DFT results

CdO (space group Fm-3m) was studied in SevenNet-0 (machine-learned potential), where its mean atomic volume equals 13.7 Å^3/atom. When it is measured, the volume is 12.94 Å³/atom (diffraction). IrPb2 (space group Fm-3m) was studied in PET-OMAD-S (machine-learned potential), where its mean atomic volume equals 23.9 Å^3/atom.